crystal & space group & system & measured & functional & average volume per atom [Å^3/atom] \\
\hline
NiCuN & P4/nmm, No. 129 & external pressure of 12 GPa & - & r²SCAN-L & 9.2 \\
scheelite-type HfSiO4 & - & - & HfSiO4 (I41/amd): volume 10.73 Å³/atom (diffraction) & mBEEF & 9.6 \\